With DFT-PBE, we obtain for ordered Ga$_{0.5}$Al$_{0.5}$As$_{0.75}$Sb$_{0.25}$ (R3m) a formation enthalpy of -0.31 eV atom⁻¹.
With DFT (LDA), we obtain for InGa$_{2}$P$_{3}$ (I-4m2) a calculated largest energy gap near the Fermi level of 1.010 eV and a calculated energy separation between the highest filled and lowest empty states of 1.010 eV.
With DFT-r2SCAN, we obtain for a Zn atom occupying a B lattice site in AlBSb2 (#160) (sublattice concentration 1/7) a substitution energy of -1.79 eV.
Calculations on $\mathrm{H_{i}}^{0}$ in ordered Sc$_{0.5}$Al$_{0.5}$N (R-3m) (28-atom cell, from the pure elements) with DFT-PBE (remark: doubtful: it includes the strain energy of another functional's geometry) yield a formation energy of 2.13 eV.
Calculations on sylvanite (AuAgTe$_{4}$) with DFT-r2SCAN yield a length of lattice vector a of 9.007 Å, a unit-cell parameter b of 4.604 Å and a c lattice constant of 10.24 Å. Experiment gives it b = 4.478 Å (X-ray structure refinement, on the paper's own axes).
Calculations on the (100) facet of ordered Hf$_{0.5}$Zr$_{0.5}$O$_{2}$ (P2$_{1}$) (10.1 Å film) with DFT-PBE (remark: doubtful: it includes the strain energy of another functional's geometry) yield a surface energy γ of 1.73 J m-2.
Calculations on YbBiSb (Amm2) with DFT-PBEsol (remark: doubtful) yield an average DOS within approximately ±0.4 eV of the Fermi level of 0.360 states/eV per atom.
Calculations on the (11-20) surface of In3Ga2P3As2 (R3m) (6.1 Å film) with PBE+D3 (remark: doubtful: it includes the strain energy of another functional's geometry) yield a surface energy γ of 0.74 J m-2.
Calculations on the (100) surface of TaNbN2 (Imm2) (8.9 Å film) with DFT-PBE yield an average DOS within approximately ±0.2 eV of the Fermi level of 0.538 states/eV per atom.
Calculations on a neutral Li vacancy in LiMgPtSn (F-43m) (32-atom cell, from the pure elements) with MACE-MPA-0 (machine-learned potential) yield a formation energy of 0.34 eV.
With DFT-PBEsol, we obtain for MgGeO$_{3}$ (Cm) an average nearest-neighbor distance around Mg (CN = 4) of 1.987 Å.
Calculations on Li$_{2}$NbBiO$_{6}$ (R-3) with DFT-PBE yield a length of lattice vector a of 5.267 Å, a c lattice constant of 14.48 Å, a calculated density of 5.896 g/cm³, a mean nearest-neighbour (NN) spacing of 1.985 Å and a shortest interatomic distance of 1.964 Å.
Calculations on C substituting for N (next to 2 Lu and 4 Ti) in LuTiN2 (P4/mmm) (1 in 16) with DFT-PBEsol yield an average DOS within approximately ±0.4 eV of the Fermi level of 0.268 states/eV per atom.
Calculations on the (110) facet of cubic LaOF (F-43m) (10.2 Å film) with HSE06@PBE yield a calculated band gap of 5.13 eV.
With r2SCAN+rVV10, we obtain for $\mathrm{V_{Te}}^{0}$ (site 2 of 2) in ordered WS$_{0.5}$Se$_{0.5}$Te (P3m1) (24-atom cell, from the pure elements) a formation energy of 1.97 eV.
Calculations on Co$_{2}$GaAl$_{2}$ (P3m1) with DFT-PBEsol yield a length of lattice vector a of 3.981 Å, a c lattice constant of 4.821 Å, a calculated density of 6.061 g/cm³, a mean nearest-neighbour (NN) spacing of 2.398 Å and a shortest interatomic distance of 2.393 Å.
Calculations on the (110) surface of CaB6 (Pm-3m) (5.9 Å film) with DFT-PBE yield a surface energy γ of 2.87 J m-2.
With PET-MAD-S 1.6+D3(BJ) (machine-learned potential), we obtain for In2Ga3AlAs3P3 (P1) a polycrystalline longitudinal elastic wave velocity v$_{l}$ of 5.054 km/s, a polycrystalline shear wave velocity of 2.858 km/s and a Debye temperature from elastic constants of 333.3 K.
Calculations on the (11-20) surface of Pb2SSe (R3m) (8.4 Å film) with TPSS (remark: doubtful: it includes the strain energy of another functional's geometry) yield a surface energy γ of 0.29 J m-2.
With DFT-PBE, we obtain for Pd$_{6}$TeSe$_{5}$ (R32) (remark: doubtful: it includes the strain energy of another functional's geometry) a formation energy referenced to the P63/mmc phases of PdSe and PdTe of 10.75 meV/atom.
Calculations on CuBiOTe (P4/nmm) with TPSS yield an average DOS within approximately ±0.4 eV of the Fermi level of 0.132 states/eV per atom.
Calculations on ordered Hf$_{0.5}$Zr$_{0.5}$NiSn (R3m) with DFT (LDA) yield a bulk elastic modulus of 147 GPa.
With revPBE+D3(BJ), we obtain for ordered InSe$_{0.5}$S$_{0.5}$ (P-3m1) a bulk elastic modulus of 33 GPa.
With PET-OMat-S (machine-learned potential), we obtain for $\mathrm{Y_{Cu}}^{0}$ in Y$_{2}$AuCuSb$_{4}$ (P-4m2) (32-atom cell, from the pure elements) a formation energy of -0.60 eV.